- tetragonal YAgSe2 (No. 113): SCAN+rVV10 (remark: doubtful: it includes the strain energy of another functional's geometry) E_form -1.40 eV/atom
- rhombohedral Al7As3Sb4 (No. 160), neutral antimony vacancy (site 3 of 4), 42-atom cell, from the pure elements: LDA (remark: doubtful: it includes the strain energy of another functional's geometry) formation energy E_f 3.54 eV
- monoclinic HfMoO5 (No. 15): r2SCAN mean separation ⟨d⟩ between hafnium and its 6 closest neighbors 2.086 Å
- Ca2PbBr6, neutral bromine vacancy (next to 1 Ca and 2 Pb) in a sheet, 27-atom cell: GAM (remark: doubtful) electron affinity χ 4.24 eV
- monoclinic trivanadium tetrasulfide (V3S4) (No. 12): PBEsol+SOC (remark: not the ground state) average DOS within approximately ±0.2 eV of the Fermi level 0.538 states/eV per atom, maximum atom-resolved spin moment 1.464 Bohr magnetons, largest absolute orbital contribution to an atom's magnetic moment 0.019 Bohr magnetons
- Ru3IrNiAl5 (P4mm), Pt substituting for Ni, 1 in 4: r2SCAN ΔE_sub -0.95 eV
- tetragonal ThZn4 (No. 139): r2SCAN V/N 18.5 A^3/atom [observed: volume = 18.91 Å³/atom (diffraction)]
- tetragonal Mg2La2ZnCdIn2 (No. 115): r2SCAN+D3(BJ)+SOC mixing energy relative to MgLaZnIn and MgLaCdIn in the F-43m structure 0.313 meV atom⁻¹
- trigonal Ti2W7 (No. 164), substitutional vanadium impurity at the tungsten site (next to 4 Ti and 10 W), 1 in 28: PBEsol average DOS within approximately ±0.4 eV of the Fermi level 0.742 states/eV per atom
- Mg2Ir5GaB2 (P4/mbm), Au substituting for Ir (4-fold site), 1 in 20: r2SCAN cell parameter a 9.410 Å, cell parameter along the c axis 2.943 Å, mean dopant–neighbour distance over the 4 closest atoms 2.341 Å, relative variation of the volume per atom 0.806 %
- MnP-type PdSn: r2SCAN theoretical electronic band gap 0.00 eV [observed: band gap = 0 eV (B31, a metal, no gap)]
- monoclinic Nb3WMo6 (No. 11), (100) surface plane, 15.0 Å film: r2SCAN+SOC (remark: doubtful: it includes the strain energy of another functional's geometry) surface energy σ 3.21 J m-2
- cubic Zr3Zn3N (No. 227), substitutional arsenic impurity at the zinc site (6-fold site), 1 in 12: PBEsol average DOS within approximately ±0.4 eV of the Fermi level 0.604 states/eV per atom
- hexagonal HfCu2 (No. 191), (11-20) surface plane, 8.4 Å film: r2SCAN+rVV10 theoretical electronic band gap 0.00 eV
- TiTaWAl (F-43m), Zr substituting for Ti, 1 in 8: r2SCAN cell parameter a 6.421 Å, mean dopant–neighbour distance over the 8 closest atoms 2.833 Å, relative variation of the volume per atom 1.161 %
- rhombohedral Mg2Pb3S4Se (No. 166), (11-20) surface plane, 6.0 Å film: HSEsol theoretical electronic band gap 0.74 eV